Relaxed structures from a DFT study of interstitial Ar in BeO (P63mc)

They can include metastable forms and reference structures, such as a clean host or a free molecule. Learned potentials proposed many of the starting structures, and made any amorphous part.

A periodic cell (ArBe52O52, charge +3, net moment 1 μB), relaxed in r2SCAN with forces of up to 0.32 eV/Å left:
105
Lattice="6.7271 6.991 0 -2.6908 9.3213 0 4.0363 2.3303 8.741" pbc="T T T"
Be 0.01 6.139 0.039
Be 5.339 6.225 0.041
Be 3.936 8.524 0.042
Be 5.335 10.921 0.035
Be 3.971 13.14 0.045
Be 1.313 3.885 0.064
Be 2.664 6.201 0.05
Be 1.32 8.483 0.089
Be 2.749 10.854 0.081
Be 1.371 13.272 0.059
Be -1.368 8.076 0.177
Be 6.288 8.778 0.209
Be 0.381 11.085 0.191
O 1.317 3.876 1.688
O 4.013 3.88 1.705
O -0.032 6.197 1.68
O 2.656 6.203 1.687
O 5.339 6.231 1.663
O -1.364 8.518 1.669
O 1.306 8.512 1.702
O 3.995 8.535 1.679
O 6.666 8.56 1.704
O -0.003 10.888 1.684
O 2.667 10.864 1.723
O 5.355 10.865 1.679
O 3.987 13.195 1.728
Be 2.645 3.128 2.246
Be 1.321 5.433 2.234
Be 3.998 5.457 2.211
Be 2.657 7.747 2.236
Be 1.317 10.045 2.239
Be -1.377 10.104 2.224
Be 4.027 10.072 2.219
Be 2.636 12.4 2.206
Be 5.373 12.404 2.206
Be 3.976 14.806 2.175
Be -0.012 7.732 2.26
Be 5.319 7.759 2.253
Be 6.704 10.123 2.261
O 8.05 7.791 3.845
O 1.282 10.047 3.85
O 4.006 14.862 3.764
O 2.643 3.111 3.863
O 1.305 5.433 3.881
O 4.008 5.457 3.854
O -0.051 7.742 3.885
O 2.654 7.758 3.877
O 5.347 7.777 3.872
O 4.026 10.059 3.853
O 6.694 10.106 3.878
O 5.335 12.423 3.859
O 2.644 12.394 3.988
Be 4.026 13.304 4.061
Be 3.9 3.955 4.341
Be 2.655 10.666 4.307
Be 1.295 3.887 4.415
Be 2.644 6.22 4.404
Be 5.34 6.254 4.374
Be 1.296 8.493 4.415
Be 4.007 8.509 4.408
Be 6.697 8.551 4.399
Be -0.036 10.875 4.398
Be 5.351 10.853 4.397
Be 6.687 13.187 4.416
Be 5.375 15.583 4.381
Be 2.502 12.206 5.716
O 3.986 13.752 5.686
O 4.003 3.875 5.995
O 2.605 10.691 5.969
O 2.667 6.191 6.057
O 5.349 6.25 6.055
O 1.297 8.481 6.064
O 4.003 8.503 6.057
O 6.714 8.529 6.055
O 9.414 8.561 6.058
O 5.378 10.784 6.068
O 8.043 10.864 6.066
O 6.672 13.167 6.085
O 5.409 15.623 6.055
O 4.018 12.559 6.248
Be 2.655 3.11 6.577
Be 4.011 5.439 6.574
Be 2.655 7.738 6.583
Be 5.352 7.804 6.595
Be 8.084 7.819 6.589
Be 1.277 10.014 6.575
Be 3.997 10.015 6.572
Be 6.741 10.037 6.599
Be 8.073 12.413 6.589
Be 6.694 14.736 6.597
Be 6.761 5.739 6.653
Be 5.57 12.238 6.73
O 3.991 5.453 8.245
O 6.749 5.455 8.236
O 5.372 7.738 8.239
O 8.057 7.784 8.243
O 4.012 10.044 8.236
O 6.68 10.074 8.244
O 9.354 10.116 8.244
Ar 2.617 12.425 8.208
O 2.654 7.771 8.253
O 5.434 12.394 8.319
O 8.067 12.415 8.252
O 6.685 14.725 8.268
O 8.028 17.03 8.257

A periodic cell (ArBe52O52, charge +3, net moment 1 μB), relaxed in r2SCAN with forces of up to 0.20 eV/Å left:
105
Lattice="6.7271 6.991 0 -2.6908 9.3213 0 4.0363 2.3303 8.741" pbc="T T T"
Be 2.726 6.252 0
O 2.296 10.527 1.224
O 1.314 8.514 1.649
Ar 4.112 13.305 1.554
O 1.392 3.934 1.655
O 4.051 3.901 1.673
O 0.066 6.225 1.666
O 2.752 6.268 1.66
O 5.402 6.294 1.667
O -1.322 8.621 1.671
O 4.052 8.632 1.671
O 6.736 8.568 1.657
O -0.054 10.927 1.651
O 5.53 10.88 1.659
O 3.116 11.165 2.05
Be 2.66 3.152 2.194
Be 1.458 5.483 2.186
Be 4.062 5.508 2.21
Be -0.01 7.761 2.216
Be 2.713 7.813 2.198
Be 5.37 7.849 2.19
Be 1.083 9.986 2.223
Be 6.844 10.08 2.187
Be -1.346 10.188 2.194
Be 4.326 10.064 2.294
Be 5.832 12.228 2.363
Be 4.055 15.259 2.361
Be 2.33 12.454 2.541
O 2.732 3.155 3.839
O 1.376 5.475 3.834
O 4.065 5.484 3.848
O 5.408 7.806 3.838
O 8.096 7.813 3.836
O 1.369 10.141 3.815
O 6.77 10.13 3.837
O 0.027 7.807 3.866
O 2.714 7.819 3.853
O 4.104 10.126 3.888
O 5.429 12.449 3.855
O 4.064 14.835 3.856
O 2.691 12.524 3.982
Be 1.376 3.918 4.382
Be 2.718 6.254 4.363
Be 5.38 6.27 4.425
Be 1.382 8.578 4.379
Be 4.073 8.556 4.395
Be 6.754 8.582 4.397
Be 0.005 10.938 4.384
Be 2.732 10.899 4.424
Be 5.445 10.883 4.434
Be 6.787 13.247 4.398
Be 4.076 13.282 4.417
Be 5.419 15.605 4.403
Be 4.009 3.978 4.48
O 2.729 6.233 5.995
O 5.403 6.255 6.041
O 4.083 8.571 6.017
O 6.759 8.582 6.033
O 9.432 8.599 6.008
O 2.724 10.915 6.022
O 5.408 10.888 6.029
O 8.095 10.906 6.015
O 6.747 13.219 6.024
O 4.06 13.261 6.017
O 5.391 15.585 6.014
O 4.04 3.931 6.07
O 1.373 8.581 6.111
Be 2.811 7.742 6.492
Be 1.361 10.242 6.505
Be 5.359 12.431 6.493
Be 8.136 12.437 6.517
Be 6.668 14.764 6.465
Be 2.696 3.155 6.579
Be 4.072 5.473 6.583
Be 5.431 7.806 6.575
Be 8.093 7.814 6.566
Be 4.061 10.116 6.561
Be 6.761 10.127 6.569
Be 2.709 12.481 6.563
Be 4.048 14.806 6.569
Be 8.101 15.563 7.946
O 2.738 7.777 8.142
O 5.319 12.411 8.113
O 6.729 14.755 8.129
O 8.084 17.145 8.14
O 4.076 5.471 8.216
O 6.759 5.467 8.213
O 5.418 7.804 8.22
O 8.108 7.793 8.22
O 4.03 10.105 8.208
O 6.749 10.139 8.22
O 9.424 10.131 8.221
O 2.691 12.455 8.204
O 8.124 12.46 8.169
Be 6.728 13.166 8.37
Be 4.046 3.915 8.729
Be 5.418 6.253 8.734
Be 4.073 8.564 8.719
Be 9.432 8.59 8.726
Be 2.706 10.914 8.717
Be 5.373 10.858 8.702
Be 8.09 10.915 8.736
Be 4.01 13.241 8.706
Be 9.472 13.228 8.708
Be 5.401 15.562 8.717

A periodic cell (ArBe52O52, charge +1, net moment 1 μB), relaxed in r2SCAN with forces of up to 0.37 eV/Å left:
105
Lattice="6.7271 6.991 0 -2.6908 9.3213 0 4.0363 2.3303 8.741" pbc="T T T"
Be 1.759 4.115 0.126
Be -0.097 1.296 0.226
Be 5.092 10.932 0.231
O 6.135 9.786 0.462
O 1.389 3.9 1.621
O 4.037 3.877 1.644
O -0.003 6.195 1.635
O 2.702 6.217 1.642
O 5.356 6.183 1.648
O -1.307 8.498 1.625
O 1.346 8.536 1.621
O 4.041 8.56 1.638
O -0.016 10.854 1.635
O 2.636 10.863 1.629
O 4.022 13.228 1.622
O 6.76 8.307 1.828
O 5.173 11.005 1.857
Be 4.032 5.42 2.147
Be 2.694 7.791 2.146
Be 6.692 10.069 2.084
Be 2.707 12.41 2.148
Be 4.055 14.753 2.134
Be 2.695 3.063 2.173
Be 1.328 5.449 2.173
Be 0.022 7.745 2.166
Be 5.344 7.734 2.214
Be -1.297 10.011 2.239
Be 1.328 10.086 2.169
Be 5.347 12.5 2.249
Be 3.953 10.101 2.258
O 2.672 3.068 3.786
O 1.317 5.426 3.786
O 0.029 7.758 3.82
O 2.683 7.788 3.787
O 5.362 7.796 3.814
O 1.344 10.093 3.826
O 6.729 10.101 3.786
O 2.716 12.397 3.787
O 4.087 14.747 3.764
O 4.041 5.425 3.88
O 8.105 7.734 3.865
O 4.005 10.074 3.881
O 5.378 12.463 3.875
Be 4.037 3.729 4.249
Be 2.567 6.28 4.25
Be 5.527 6.282 4.212
Be 1.331 3.871 4.332
Be 6.749 8.563 4.32
Be 5.38 10.874 4.339
Be 4.026 8.538 4.373
Be 1.348 8.554 4.358
Be 0.003 10.844 4.372
Be 2.69 10.854 4.379
Be 4.035 13.207 4.356
Be 6.714 13.21 4.372
Be 5.425 15.518 4.357
Be 4.041 5.432 5.556
O 5.534 6.286 5.78
O 4.031 3.828 5.857
O 2.653 6.231 5.86
O 1.371 8.54 6.014
O 4.048 8.518 6.023
O 9.436 8.536 6.008
O 6.765 8.575 5.986
O 2.696 10.875 6.024
O 5.385 10.873 6.002
O 8.085 10.883 5.988
O 4.018 13.221 6.01
O 6.724 13.207 6.008
O 5.434 15.529 6.002
Be 2.692 3.094 6.514
Be 2.698 7.746 6.536
Be 5.442 7.811 6.468
Be 8.097 7.77 6.524
Be 1.358 10.092 6.547
Be 4.045 10.092 6.539
Be 6.739 10.118 6.527
Be 2.675 12.425 6.53
Be 5.372 12.422 6.529
Be 8.064 12.43 6.516
Be 4.109 14.77 6.479
Be 6.759 14.752 6.542
Ar 4.369 5.603 7.555
O 6.817 5.46 8.19
O 2.702 7.704 8.22
O 5.462 7.819 8.185
O 8.083 7.752 8.19
O 9.394 10.028 8.176
O 4.037 10.078 8.185
O 6.741 10.124 8.185
O 2.636 12.446 8.215
O 5.335 12.422 8.179
O 7.991 12.445 8.169
O 6.759 14.752 8.195
O 8.085 17.075 8.197
Be 4.042 8.53 8.732
Be 9.409 8.501 8.716
Be 6.783 8.617 8.716
Be 2.709 10.854 8.725
Be 5.374 10.871 8.714
Be 8.081 10.897 8.721
Be 4.014 13.193 8.734
Be 6.661 13.19 8.714
Be 5.468 15.529 8.723
Be 8.091 15.538 8.727

A periodic cell (ArBe52O52, charge -2), relaxed in r2SCAN with forces of up to 0.13 eV/Å left:
105
Lattice="6.7271 6.991 0 -2.6908 9.3213 0 4.0363 2.3303 8.741" pbc="T T T"
Be 1.354 8.538 0.048
Be -1.371 8.556 0.042
Be 4.068 8.56 0.039
Be 0 10.857 0.011
Be 1.361 3.852 0.123
Be 2.725 6.24 0.149
O 1.34 5.483 0.22
Be -0.042 6.238 0.165
O 4.02 3.846 1.63
O 5.405 6.137 1.595
O 6.72 8.51 1.627
O 4.069 8.562 1.649
O 2.667 10.871 1.613
O 5.405 10.873 1.618
O 4.016 13.154 1.633
O 1.383 3.751 1.715
O -1.353 8.548 1.652
O 1.352 8.524 1.68
O 0.007 10.831 1.652
O -0.127 6.274 1.79
O 2.822 6.287 1.758
Be 1.356 5.447 1.985
Be 4.03 10.122 2.132
Be 2.703 3.047 2.225
Be 4.054 5.399 2.193
Be 5.395 7.681 2.159
Be -1.365 10.083 2.219
Be 1.343 10.075 2.199
Be 6.747 10.07 2.166
Be 2.675 12.412 2.18
Be 4.061 14.704 2.159
Be -0.021 7.782 2.26
Be 2.74 7.793 2.263
Be 5.358 12.393 2.266
O 5.391 7.515 3.714
O 3.926 10.178 3.699
O 6.822 10.153 3.725
O 3.985 5.34 3.777
O 1.367 5.452 3.813
O 8.075 7.728 3.82
O 1.326 10.087 3.842
O 2.675 12.422 3.83
O 4.118 14.647 3.752
O 2.701 3.059 3.854
O 0.009 7.764 3.879
O 2.701 7.783 3.855
O 5.389 12.354 3.876
Be 1.373 3.915 4.318
Be 5.399 6.005 4.272
Be 2.712 6.231 4.317
Be 2.656 10.88 4.35
Be 6.732 13.153 4.343
Be 5.359 15.526 4.349
Be 4.024 3.846 4.387
Be 1.366 8.53 4.385
Be 4.23 8.684 4.365
Be 6.493 8.672 4.367
Be 5.382 10.547 4.356
Be -0.049 10.836 4.377
Be 4.075 13.123 4.382
O 5.402 5.494 5.722
Be 5.373 9.165 5.835
O 3.94 3.761 6.04
O 2.756 6.258 6.009
O 1.275 8.535 6.037
O 7.036 8.841 5.966
O 3.717 8.861 5.978
O 2.611 10.958 6.03
O 8.143 10.987 6.028
O 4.137 13.026 6.049
O 6.745 13.188 6.035
O 5.319 15.516 6.014
O 6.737 17.817 6.035
O 5.406 10.789 6.162
Be 4.046 5.31 6.479
Be 2.673 7.83 6.539
Be 8.06 7.785 6.537
Be 1.321 10.088 6.548
Be 2.663 12.451 6.546
Be 8.138 12.495 6.54
Be 4.035 14.591 6.488
Be 6.685 14.752 6.532
Be 2.663 3.055 6.554
Be 5.442 12.363 6.583
Be 3.838 10.224 6.678
Be 6.93 10.216 6.662
Ar 5.366 7.41 6.773
O 4.059 5.421 8.196
O 6.713 5.404 8.194
O 8.037 7.75 8.209
O 2.711 7.779 8.216
O 9.403 10.069 8.213
O 2.686 12.423 8.211
O 5.399 12.41 8.235
O 8.097 12.445 8.206
O 6.711 14.751 8.189
O 8.075 17.068 8.204
O 4.014 10.113 8.282
O 6.76 10.112 8.273
Be 4.032 3.872 8.738
Be 9.406 8.503 8.728
Be 6.729 13.207 8.733
Be 9.454 13.216 8.726
Be 5.354 15.515 8.726
Be 8.068 15.508 8.738

A periodic cell (ArBe52O52, charge -3, net moment 1 μB), relaxed in r2SCAN with forces of up to 0.24 eV/Å left:
105
Lattice="6.7271 6.991 0 -2.6908 9.3213 0 4.0363 2.3303 8.741" pbc="T T T"
Be -0.026 6.279 0.013
Be 4.029 8.535 0.044
Be -1.35 8.559 0.007
Be -0.006 10.89 0.035
Be 2.674 10.887 0.039
Be 4.02 13.253 0.022
Be 0.012 1.551 0.076
O 5.43 6.174 1.487
O 2.483 6.304 1.46
O 1.348 13.177 1.543
O 1.365 3.883 1.584
O -0.088 6.293 1.6
O 4.045 8.533 1.626
O -1.367 8.567 1.643
O 1.269 8.619 1.581
O 6.799 8.579 1.643
O 5.387 10.902 1.629
O 0 10.912 1.663
O 2.678 10.896 1.672
O 3.989 13.235 1.653
Be 3.922 5.485 1.883
Be 1.237 5.41 2.109
Be 6.706 10.073 2.139
Be 2.687 3.188 2.189
Be -0.023 7.808 2.15
Be 2.669 7.852 2.158
Be -1.387 10.145 2.178
Be 1.322 10.142 2.2
Be 4.075 10.102 2.164
Be 5.346 12.437 2.154
Be 2.653 12.466 2.181
Be 4.003 14.796 2.166
Be 4.843 7.326 2.468
O 0.783 5.158 3.565
Be 3.666 5.872 3.587
O 2.662 8.454 3.599
O -0.006 7.815 3.805
O 6.659 10.019 3.84
O 4.09 10.243 3.832
O 2.633 12.456 3.827
O 5.218 12.51 3.833
O 4.048 14.82 3.837
O 2.628 3.155 3.862
O 8.05 7.785 3.852
O 1.238 10.27 3.854
O 5.377 7.796 3.954
Be 1.233 3.882 4.301
Be 1.326 8.724 4.314
Be 4.015 8.687 4.337
Be 2.686 10.918 4.337
Be 5.391 10.946 4.333
Be 6.594 13.183 4.284
Be 5.398 15.563 4.349
Be 6.698 8.556 4.359
Be -0.077 10.95 4.381
Be 3.938 13.264 4.371
Be 4.018 3.818 4.503
Be 5.521 6.282 4.58
Ar 2.231 6.496 4.56
O 4.353 5.297 4.745
O 9.372 8.541 6.032
O 1.357 8.577 6.004
O 4.02 8.572 6.018
O 6.739 8.61 6.035
O 2.704 10.867 6.002
O 5.38 10.925 6.01
O 8.068 10.927 6.007
O 4 13.238 6.034
O 6.718 13.22 6.008
O 5.427 15.542 6.012
O 4.012 3.678 6.178
O 5.588 6.353 6.208
Be 4.113 5.396 6.452
Be 8.049 7.777 6.545
Be 1.34 10.12 6.531
Be 4.036 10.122 6.532
Be 6.729 10.158 6.529
Be 5.368 12.468 6.548
Be 6.762 14.77 6.53
Be 5.389 7.84 6.587
Be 9.375 10.086 6.604
Be 2.688 12.393 6.616
Be 4.098 14.779 6.612
O 2.738 6.212 6.723
Be 2.71 7.815 6.667
Be 8.063 12.422 6.675
O 6.778 5.425 8.214
O 5.316 7.805 8.19
O 8.036 7.776 8.177
O 4.035 10.142 8.171
O 6.7 10.141 8.155
O 9.378 10.113 8.213
O 2.725 12.404 8.238
O 5.369 12.469 8.193
O 6.752 14.769 8.179
O 8.071 17.12 8.159
O 4.163 5.36 8.266
O 2.669 7.912 8.28
O 7.97 12.387 8.297
Be 9.468 13.193 8.46
Be 5.399 6.2 8.724
Be 6.636 8.597 8.657
Be 9.426 8.579 8.679
Be 5.362 10.92 8.716
Be 5.396 15.524 8.699

A periodic cell (ArBe52O52, charge -4), relaxed in r2SCAN with forces of up to 0.33 eV/Å left:
105
Lattice="6.7271 6.991 0 -2.6908 9.3213 0 4.0363 2.3303 8.741" pbc="T T T"
Be -0.024 6.28 0.016
Be -1.348 8.562 0.021
Be 1.33 8.574 0.009
Be -0.003 10.872 0.037
Be 2.68 10.867 0.028
Be 4.026 13.251 0.009
Be 0.009 1.55 0.07
Be 4.028 8.524 0.075
O 5.415 6.125 1.528
O 2.498 6.219 1.494
O 1.351 13.077 1.451
O 1.358 3.869 1.579
O -0.09 6.285 1.601
O 4.069 8.544 1.649
O 1.263 8.599 1.594
O 6.807 8.572 1.649
O 4.002 13.218 1.633
O -1.375 8.55 1.655
O 0.001 10.884 1.659
O 2.688 10.868 1.655
O 5.378 10.901 1.651
Be 3.911 5.326 1.952
Be 2.663 3.146 2.148
Be 1.227 5.388 2.108
Be 6.696 10.063 2.137
Be 2.672 12.43 2.127
Be -0.008 7.805 2.152
Be -1.387 10.133 2.178
Be 1.334 10.105 2.198
Be 4.071 10.095 2.181
Be 5.346 12.429 2.159
Be 3.998 14.779 2.175
Be 2.843 7.708 2.3
Be 4.841 7.316 2.508
O 0.768 5.157 3.561
Be 3.701 5.956 3.581
O 2.649 8.505 3.638
O 2.587 3.146 3.82
O -0.009 7.818 3.811
O 6.652 10.027 3.845
O 4.083 10.272 3.849
O 2.617 12.487 3.752
O 5.202 12.527 3.838
O 4.043 14.835 3.844
Be 3.946 4.109 3.898
O 8.06 7.79 3.856
O 1.225 10.297 3.852
O 5.415 7.835 3.981
Be 1.227 3.883 4.295
Be 4.017 8.701 4.346
Be 1.321 8.753 4.321
Be 2.654 10.968 4.332
Be 5.388 10.957 4.335
Be 6.584 13.185 4.28
Be 6.72 8.572 4.376
Be -0.067 10.985 4.389
Be 3.901 13.28 4.363
Be 5.398 15.571 4.351
Be 5.508 6.31 4.608
Ar 2.22 6.482 4.565
O 4.352 5.307 4.786
O 1.36 8.589 6.008
O 4.022 8.587 6.031
O 9.383 8.559 6.039
O 2.695 10.893 6
O 5.381 10.93 6.016
O 8.065 10.935 6.014
O 3.998 13.241 6.027
O 6.714 13.219 6.001
O 5.436 15.549 6.013
O 6.754 8.629 6.051
O 5.609 6.386 6.22
O 4.01 3.744 6.34
Be 4.089 5.346 6.404
Be 8.061 7.792 6.549
Be 1.34 10.141 6.536
Be 4.029 10.14 6.537
Be 5.361 12.47 6.546
Be 6.769 14.77 6.514
Be 2.675 3.119 6.619
Be 5.401 7.857 6.598
Be 6.737 10.164 6.552
Be 2.657 12.427 6.619
Be 4.089 14.781 6.599
O 2.732 6.217 6.713
Be 2.715 7.815 6.662
Be 8.066 12.421 6.67
O 6.762 5.405 8.194
O 5.319 7.81 8.201
O 8.039 7.759 8.173
O 4.03 10.141 8.176
O 6.7 10.127 8.184
O 5.374 12.458 8.192
O 6.77 14.751 8.152
O 8.069 17.122 8.168
O 4.136 5.382 8.31
O 2.675 7.912 8.275
O 9.355 10.089 8.257
O 2.741 12.395 8.262
O 7.978 12.374 8.294
Be 9.47 13.19 8.436
Be 5.396 15.496 8.644
Be 5.386 6.195 8.718
Be 6.648 8.578 8.691
Be 9.412 8.566 8.718

A periodic cell (ArBe52O52, charge -3, net moment 1 μB), relaxed in r2SCAN with forces of up to 0.14 eV/Å left:
105
Lattice="6.7271 6.991 0 -2.6908 9.3213 0 4.0363 2.3303 8.741" pbc="T T T"
Be -1.359 8.563 0.022
Be 1.356 8.551 0.031
Be 4.06 8.569 0.028
Be 0.004 10.861 0.012
Be 1.349 3.841 0.149
Be -0.034 6.263 0.147
Be 2.712 6.263 0.129
O 1.336 5.475 0.252
O 4.015 3.847 1.63
O 5.399 6.144 1.586
O 6.714 8.517 1.63
O -1.36 8.565 1.643
O 4.07 8.578 1.65
O 2.681 10.881 1.625
O 5.407 10.888 1.623
O 4.006 13.171 1.619
O 1.371 3.745 1.738
O 2.819 6.299 1.746
O 1.353 8.546 1.675
O 0.012 10.84 1.657
O -0.129 6.302 1.774
Be 1.344 5.46 1.984
Be 5.384 7.693 2.148
Be 4.06 14.72 2.147
Be 2.699 3.05 2.24
Be 4.043 5.404 2.175
Be -0.021 7.805 2.249
Be -1.363 10.093 2.213
Be 1.355 10.085 2.206
Be 4.049 10.133 2.161
Be 6.725 10.076 2.195
Be 2.68 12.419 2.187
Be 2.735 7.805 2.254
Be 5.356 12.424 2.269
O 5.374 7.531 3.703
O 3.964 10.167 3.729
O 4.101 14.686 3.736
O 3.962 5.335 3.754
O 1.346 5.444 3.809
O 8.092 7.73 3.806
O 2.67 7.762 3.833
O 1.347 10.097 3.847
O 6.793 10.137 3.754
O 2.678 12.427 3.832
O 5.383 12.463 3.836
O 2.694 3.059 3.862
O 0.008 7.792 3.865
Be 5.375 6.015 4.237
Be 1.344 3.908 4.35
Be 2.687 6.22 4.309
Be 6.718 13.177 4.335
Be 5.358 15.536 4.338
Be 4.025 3.842 4.394
Be 1.369 8.534 4.383
Be 4.233 8.67 4.409
Be 6.507 8.659 4.4
Be -0.035 10.834 4.386
Be 2.695 10.877 4.373
Be 4.078 13.152 4.373
Be 5.389 10.43 4.532
O 5.364 5.467 5.663
O 3.66 8.728 5.935
O 7.077 8.746 5.941
Be 5.383 8.895 5.945
O 3.943 3.731 6.048
O 2.733 6.214 6.004
O 1.262 8.543 6.037
O 2.692 10.923 6.034
O 5.485 11.048 6.049
O 8.116 10.952 6.036
O 4.122 13.087 6.049
O 6.772 13.255 6.028
O 5.313 15.51 6.007
O 6.775 17.8 6.04
Be 4.027 5.283 6.459
Be 2.63 7.78 6.533
Be 8.099 7.761 6.537
Be 1.384 10.09 6.545
Be 2.694 12.416 6.543
Be 8.11 12.464 6.531
Be 4.006 14.611 6.466
Be 6.686 14.775 6.534
Be 9.364 10.032 6.551
Be 4.049 10.129 6.649
Be 6.768 10.17 6.631
Be 5.457 12.473 6.567
Ar 5.377 7.296 6.834
O 4.051 5.412 8.199
O 6.701 5.408 8.206
O 2.707 7.777 8.213
O 8.038 7.752 8.211
O 9.402 10.074 8.213
O 2.689 12.431 8.209
O 5.403 12.442 8.241
O 8.096 12.453 8.205
O 6.706 14.765 8.197
O 8.081 17.077 8.204
O 4.014 10.135 8.293
O 6.765 10.135 8.284
Be 4.03 3.869 8.736
Be 9.407 8.511 8.718
Be 6.736 13.215 8.739
Be 9.45 13.219 8.73
Be 5.347 15.519 8.727
Be 8.07 15.519 8.731

A periodic cell (ArBe52O52, charge -1, net moment 1 μB), relaxed in r2SCAN with forces of up to 0.32 eV/Å left:
105
Lattice="6.7271 6.991 0 -2.6908 9.3213 0 4.0363 2.3303 8.741" pbc="T T T"
Be -0.005 1.538 0.001
Be 5.369 6.182 0
Be -1.367 8.55 0.033
Be 1.352 8.526 0.039
Be 4.064 8.556 0.034
Be 0.005 10.852 0.007
Be 1.355 3.836 0.146
O 1.336 5.467 0.249
Be -0.04 6.237 0.165
Be 2.72 6.233 0.154
O 4.02 3.852 1.637
O 5.403 6.16 1.623
O 6.716 8.511 1.645
O -1.349 8.552 1.649
O 2.677 10.865 1.628
O 5.4 10.882 1.626
O 4.011 13.162 1.631
O 1.368 3.74 1.747
O 1.352 8.523 1.673
O 4.062 8.562 1.658
O 0.014 10.831 1.651
O -0.133 6.282 1.789
O 2.824 6.288 1.761
Be 1.353 5.445 1.985
Be 4.041 10.12 2.142
Be 2.705 3.049 2.227
Be 4.054 5.403 2.199
Be 5.388 7.704 2.175
Be -0.02 7.787 2.25
Be 2.724 7.788 2.237
Be -1.351 10.085 2.189
Be 1.348 10.075 2.194
Be 6.728 10.07 2.182
Be 2.674 12.415 2.18
Be 5.349 12.414 2.24
Be 4.06 14.715 2.156
O 3.986 10.158 3.742
O 1.358 5.444 3.819
O 3.993 5.358 3.787
O 5.384 7.607 3.784
O 8.064 7.745 3.819
O 2.698 7.788 3.848
O 1.338 10.087 3.844
O 6.763 10.132 3.77
O 2.681 12.422 3.833
O 4.109 14.676 3.755
O 2.696 3.061 3.858
O 0.005 7.773 3.877
O 5.382 12.365 3.872
Be 1.367 3.909 4.329
Be 5.394 6.029 4.295
Be 2.704 6.212 4.321
Be 4.062 8.608 4.316
Be 6.703 8.585 4.314
Be 5.383 10.777 4.323
Be 6.743 13.174 4.345
Be 4.025 3.851 4.394
Be 1.35 8.537 4.388
Be -0.022 10.845 4.381
Be 2.667 10.883 4.358
Be 4.051 13.154 4.389
Be 5.363 15.516 4.357
O 5.408 5.506 5.736
Be 5.38 9.118 5.796
O 3.752 8.836 5.92
O 7.002 8.806 5.922
O 3.949 3.758 6.041
O 2.757 6.252 6.006
O 1.287 8.533 6.035
O 2.607 10.941 6.028
O 8.141 10.973 6.028
O 4.132 13.024 6.045
O 6.746 13.183 6.029
O 5.324 15.518 6.013
O 6.728 17.816 6.032
O 5.405 10.764 6.086
Be 4.05 5.305 6.491
Be 2.676 7.815 6.537
Be 8.065 7.771 6.549
Be 8.138 12.488 6.544
Be 4.041 14.59 6.505
Be 6.689 14.748 6.54
Be 2.671 3.053 6.561
Be 1.312 10.085 6.558
Be 3.842 10.212 6.645
Be 6.929 10.2 6.636
Be 2.663 12.441 6.554
Be 5.441 12.367 6.58
Ar 5.37 7.421 6.808
O 4.057 5.418 8.204
O 6.711 5.402 8.201
O 2.718 7.781 8.207
O 8.032 7.754 8.213
O 4.02 10.102 8.246
O 6.752 10.099 8.243
O 9.402 10.071 8.218
O 2.689 12.418 8.214
O 5.403 12.392 8.221
O 8.096 12.439 8.207
O 6.711 14.745 8.193
O 8.071 17.072 8.209
Be 6.732 13.199 8.737
Be 9.452 13.214 8.725
Be 5.354 15.511 8.732
Be 8.065 15.511 8.733

A periodic cell (ArBe52O52, charge +1, net moment 1 μB), relaxed in r2SCAN with forces of up to 0.47 eV/Å left:
105
Lattice="6.7271 6.991 0 -2.6908 9.3213 0 4.0363 2.3303 8.741" pbc="T T T"
Be 1.362 3.873 0.021
Be 5.382 6.229 0.013
Be 4.091 8.537 0
Be 0.004 10.877 0.015
Be 5.397 10.857 0.011
Be 0.016 7.769 1.204
O 1.516 8.624 1.419
O 0.009 6.168 1.502
O -1.375 8.572 1.497
O 4.056 3.89 1.643
O 5.393 6.225 1.647
O 4.103 8.546 1.645
O 6.769 8.549 1.648
O 2.745 10.915 1.628
O 5.416 10.873 1.646
O 4.065 13.224 1.629
O 1.364 3.893 1.667
O 2.687 6.238 1.652
O 0.025 10.857 1.664
Be 2.777 7.788 2.124
Be 1.422 10.152 2.11
Be 2.716 3.11 2.178
Be 1.344 5.445 2.173
Be 4.042 5.44 2.17
Be 5.431 7.769 2.183
Be -1.325 10.085 2.179
Be 4.075 10.109 2.164
Be 6.754 10.099 2.188
Be 5.396 12.422 2.156
Be 2.721 12.459 2.167
Be 4.041 14.77 2.16
Ar 0.325 7.951 3.216
O 2.706 3.099 3.823
O 4.006 5.441 3.82
O 2.794 7.801 3.832
O 5.43 7.771 3.836
O 4.057 10.091 3.831
O 6.758 10.094 3.837
O 1.441 10.165 3.825
O 5.373 12.361 3.816
O 2.716 12.465 3.823
O 3.975 14.778 3.815
O 1.311 5.467 3.853
O 8.099 7.713 3.863
Be 1.38 3.873 4.368
Be 4.044 3.892 4.354
Be 2.687 6.215 4.375
Be 5.335 6.209 4.352
Be 4.14 8.548 4.365
Be 6.763 8.556 4.368
Be 5.388 10.835 4.356
Be 0.022 10.874 4.373
Be 2.76 10.96 4.358
Be 4.06 13.229 4.36
Be 1.771 8.788 4.507
Be 6.652 12.951 4.603
Be 5.116 15.591 4.615
O 6.164 14.438 4.845
O 4.053 3.888 6.001
O 2.69 6.205 6.017
O 5.343 6.212 6.009
O 4.049 8.546 6.028
O 9.429 8.536 6.018
O 1.406 8.573 6.001
O 6.728 8.574 6.004
O 5.368 10.848 6.029
O 8.127 10.839 6.009
O 2.716 10.889 6.027
O 4.061 13.233 6.019
O 6.769 12.973 6.213
O 5.199 15.668 6.237
Be 2.731 3.096 6.544
Be 5.413 7.758 6.529
Be 4.044 10.089 6.533
Be 6.761 10.1 6.513
Be 2.709 12.466 6.525
Be 6.704 14.75 6.467
Be 4.033 5.435 6.552
Be 2.706 7.733 6.557
Be 8.053 7.845 6.63
Be 1.341 10.119 6.555
Be 5.357 12.4 6.596
Be 8.137 12.354 6.62
Be 3.967 14.771 6.641
O 6.794 10.094 8.144
O 4.051 5.447 8.209
O 2.688 7.742 8.17
O 5.42 7.745 8.168
O 9.456 10.098 8.198
O 8.119 12.404 8.245
O 2.697 12.46 8.165
O 5.373 12.465 8.197
O 6.742 14.774 8.173
O 8.056 17.09 8.168
O 6.712 5.421 8.263
O 8.083 7.813 8.256
O 4.055 10.097 8.265
Be 4.053 8.403 8.633
Be 5.541 10.949 8.589
Be 2.581 10.951 8.63
Be 4.051 3.904 8.733
Be 6.739 8.555 8.739
Be 6.762 13.233 8.702
Be 5.393 15.545 8.722
Be 8.073 15.533 8.714
